First-principles data

We ran r2SCAN on ZrGeSi₂O₈ (#143) (at a pressure of 8 GPa) and found that its me* is 0.58 m_e.
When LaCo₂GeSi (#107) (biaxially strained by -2.25% in the (110) plane, cell otherwise fixed) is calculated with PBE, the average nearest-neighbor distance is 2.444 angstrom, the shortest Ge–neighbor distance in the first coordination shell is 2.349 angstrom and the longest center-to-vertex distance in the Ge coordination polyhedron is 2.349 angstrom.
We ran PET-MAD-S 1.6 (machine-learned potential) on HfTi₃Si₄ (#25) and found that its ΔEf is -0.50 eV/atom.
When CdHg3Se4 (P-43m) (-1% biaxial strain in the (001) plane) is calculated with r2SCAN, the ρ_calc is 7.284 g/cm^3, the average nearest-neighbor distance is 2.665 angstrom, the shortest Se–neighbor distance in the first coordination shell is 2.657 angstrom, the longest center-to-vertex distance in the Se coordination polyhedron is 2.677 angstrom and the out-of-plane strain normal to (001) is 1.522 %.
When cubic PbTiO₃ (#221) (initial space group: Pm-3m) is calculated with PBEsol, the calculated minimum vertical band gap is 1.606 eV.
When ReVS₄ (#164) is calculated with optB86b-vdW, the DOS near EF (about ±0.4 eV) is 0.718 states/eV per atom, the spin polarisation in the vicinity of the Fermi level is -3.98 % and the maximum local spin moment is 0.459 μB.
When CoAgZn₂ (#123) (-0.5% equibiaxial strain in (001)) is calculated with PBE, the lattice parameter a is 2.850 angstrom, the c is 6.876 angstrom, the ρ_calc is 8.847 g/cm^3, the average nearest-neighbor distance is 2.575 angstrom, the shortest Zn–neighbor distance in the first coordination shell is 2.494 angstrom and the longest center-to-vertex distance in the Zn coordination polyhedron is 2.938 angstrom.
We ran GW (G0W0@PBE) on rutile TiO2 (P42/mnm) (+1.5% biaxial strain in the (110) plane) and found that its calculated minimum vertical band gap is 3.251 eV. When unstrained TiO2 (rutile, P42/mnm) is measured, the smallest direct gap is 3.2 eV.
We ran PBE+D3(BJ)+SOC on Li5BiO (F-43m) (at 8 GPa) (remark: doubtful: the gap is so narrow that the bands may be inverted) and found that its me* is 0.05 m_e.
We ran PBE on Pd₃CuSn₂ (#71) and found that its ΔEf is -0.26 eV/atom.
When Sr₃AsBi (#221) (at a pressure of 4.5 GPa) is calculated with PET-OMat-S+D3(BJ) (machine-learned potential), the volume is 34.9 Å³ per atom.
We ran MACE-MPA-0 (machine-learned potential) on MgZnO₂ (#166) (-1% [11-20] uniaxial strain) (remark: without LO-TO splitting) and found that its highest phonon wavenumber at q = 0 (without LO–TO splitting) is 546 1/cm.
We ran PBEsol on KHg (P-1) (-1.5% biaxial strain in the (001) plane) and found that its volume is 35.2 Å³ per atom. Experiment gives unstrained KHg (P-1) a volume of 36.73 Å³/atom (diffraction).
We ran PBE on Fe₅Pt₃Ni₂ (#123) (uniaxial [100] strain of +1.5%, laterally clamped) and found that its calculated bandgap energy is 0.00 eV.
We ran HSE06@PBE on MgZnSe₂ (#166) (-2% [0001] uniaxial strain) and found that its calculated minimum vertical band gap is 1.377 eV.
When HfTiC₂ (#187) is calculated with MACE-MPA-0 (machine-learned potential) (remark: doubtful: it relaxed to a cell whose proportions differ from the given one's by over 8%), the Hill shear modulus is 135.3 GPa, the VRH Young's modulus is 339.4 GPa, the polycrystalline Poisson's ratio ν (Hill average) is 0.254, the longitudinal acoustic velocity (polycrystalline average) is 6.741 km s⁻¹, the isotropic aggregate VS is 3.871 km s⁻¹ and the θD from elastic constants is 567.0 K.
When Nb₂CN (#166) (-1% equibiaxial strain in (10-10)) is calculated with PET-OMat-S (machine-learned potential), the volume is 11.2 Å³ per atom.
When Sn₂PbSi (#25) is calculated with PBE, the longest center-to-vertex distance in the Si coordination polyhedron is 2.753 angstrom.
We ran LDA on Au2O2Se (I4/mmm) (on the lattice of Bi2O2Se) (remark: doubtful) and found that its DOS near EF (about ±0.2 eV) is 0.652 states/eV per atom.
We ran PBE on Ruddlesden–Popper Sr3Ti2O7 (I4/mmm) (+1% biaxial strain in the (001) plane) and found that its out-of-plane strain normal to (001) is -0.672 %.
When zinc blende SnGe is calculated with GFN1-xTB (tight binding), the volume is 28.3 Å³ per atom.
When BaFe₂ZrO₆ (#123) is calculated with r2SCAN, the ρ_calc is 6.365 g/cm^3, the average nearest-neighbor distance is 2.051 angstrom, the lattice parameter a is 3.868 angstrom, the c is 7.608 angstrom and the mean distance d_avg of the 6 nearest atoms from the Fe site is 1.938 angstrom.
When SnSi4Ge5 (I-4m2) is calculated with PET-MAD-S 1.6 (machine-learned potential), the Hill shear modulus is 41.39 GPa, the VRH Young's modulus is 104.2 GPa, the C11 is 132.1 GPa, the C12 is 32.43 GPa, the C13 is 51.35 GPa and the C33 is 112.7 GPa.
We ran PET-OMat-S (machine-learned potential) on MgCdZn₂O₄ (#6) and found that its volume is 13.4 Å³ per atom.